Simulation summary

1. PdCo [R-3m]: DFT-PBE (remark: not the ground state) density of electronic states g(E) within roughly 0.4 eV on either side of the Fermi level 1.567 states/eV per atom, largest on-site spin moment 1.995 μ_B; vs expt.: PdCo (alloy, Fm-3m): ordered moment 2 μB (for Co, neutron diffuse scattering)